Simulation summary

Al<sub>7</sub>Pt (Fm-3m) by DFT-PBEsol (remark: without LO-TO splitting) → ω<sub>max</sub>(Γ) 373 1/cm
La2CoSn (R3m) by r2SCAN+SOC → atomic volume 25.6 Å³ per atom
LiF (P6<sub>3</sub>/mmc) by DFT-PBEsol (remark: without LO-TO splitting) → ω<sub>max</sub>(Γ) 441 1/cm [experiment: LiF (Fm-3m): highest zone-centre phonon 305.2 cm⁻¹]
Co<sub>3</sub>Ta (Pmmn) by DFT-PBEsol → calculated E<sub>gap</sub> 0.00 eV